Calculated properties

Ca3CdCe3Pb (#166)
functional: MACE-MPA-0 (machine-learned potential)
remark: without LO-TO splitting
maximum zone-center phonon frequency (no LO-TO splitting): 224 1/cm

O4Te3 (#47)
functional: DFT-r2SCAN
remark: doubtful: the gap is so narrow that the bands may be crossed or inverted
calculated bandgap: 0.0 eV

GaNbO6Sr2 (#123), shear strain of +1.2% between the [100] and [001] directions
functional: HSE06@PBE
calculated bandgap: 2.8 eV
experiment: unstrained GaNbO6Sr2 (I4/m): band gap 3.8 eV (powder, diffuse reflectance)

2H-silicon carbide (#186), wurtzite-type initial configuration
functional: DFT (LDA)
remark: doubtful: it includes the strain energy of another functional's geometry
ΔE relative to P63mc (form 1): 3.07 meV per atom

BiSb5Te9, 2D form, in-plane uniaxial ε = +2%, ⊥ shortest lattice translation
functional: HSE06@PBE
E_vac − E_VBM: 5.3 eV

tetragonal perovskite potassium niobium oxide, -0.8% (001) biaxial strain
functional: RPBE
calculated bandgap: 1.6 eV

tetragonal BaTiO3 (P4mm)
functional: DFT-PBEsol
remark: without LO-TO splitting
maximum zone-center phonon frequency (no LO-TO splitting): 520 1/cm
experiment: highest zone-centre phonon 519 cm⁻¹ (polycrystal, Raman)

AsGa2In2N3 (#25)
functional: DFT-PBEsol
atomic volume: 16 A^3/atom